Zn4Te3Se (No. 215)
functional: r2SCAN+D3(BJ)
calculated smallest direct gap: 1.741 eV

Ba2ZrSnO6 (No. 139), in the unit cell of Pb2ZrSnO6
functional: HSE06@PBE
calculated smallest direct gap: 6.345 eV
expt.: unstrained BaZr0.5Sn0.5O3 (alloy, Pm-3m): band gap 4.2 eV (UV-vis diffuse reflectance at room temperature)

HfSiC2 (No. 186), ε_biax = +0.5% in the (0001) plane
functional: HSE06@PBE
calculated smallest direct gap: 1.919 eV

hexagonal LaBr3 (P63/m)
functional: HSE06@PBE
calculated smallest direct gap: 5.394 eV
expt.: band gap 5.3 eV

Zr2SSe3 (No. 156)
functional: LDA
remark: doubtful: the gap is so narrow that the bands may be crossed or inverted
calculated smallest direct gap: 0.812 eV

Sn2F3I (No. 63)
functional: HSE06@PBE
calculated smallest direct gap: 3.195 eV

CuPt-type InGaP2
functional: HSE06@PBE
calculated smallest direct gap: 1.235 eV
expt.: band gap 1.8 eV (CuPt-ordered, 298 K, spontaneously ordered sample, approximate value)

chalcopyrite zinc germanium diarsenide (No. 122), +1.5% uniaxial deformation along [001], cell otherwise fixed
functional: PBE+D3(BJ)
remark: doubtful: the gap is so narrow that the bands may be crossed or inverted
calculated smallest direct gap: 0.135 eV
expt.: unstrained ZnGeAs2 (chalcopyrite, I-42d): band gap 1.15 eV (at Γ)

Sr3Zr2O7 (I4/mmm)
functional: PBEsol
calculated smallest direct gap: 3.337 eV

matlockite-type bismuth(III) oxyiodide
functional: LDA
calculated smallest direct gap: 1.724 eV
expt.: smallest direct gap 1.94 eV (298 K, optical absorption)

Cs2Pt3S2Se2 (No. 42), +2% equibiaxial strain in (001), other strain components zero
functional: HSE06@PBE
calculated smallest direct gap: 2.587 eV

CdZnSe2 (No. 156), in the unit cell of CdZnS2
functional: PBE
calculated smallest direct gap: 0.814 eV
expt.: unstrained CdZnSe2 (alloy, F-43m): band gap 2.1 eV (experimental value quoted from Adachi's 2009 compilation)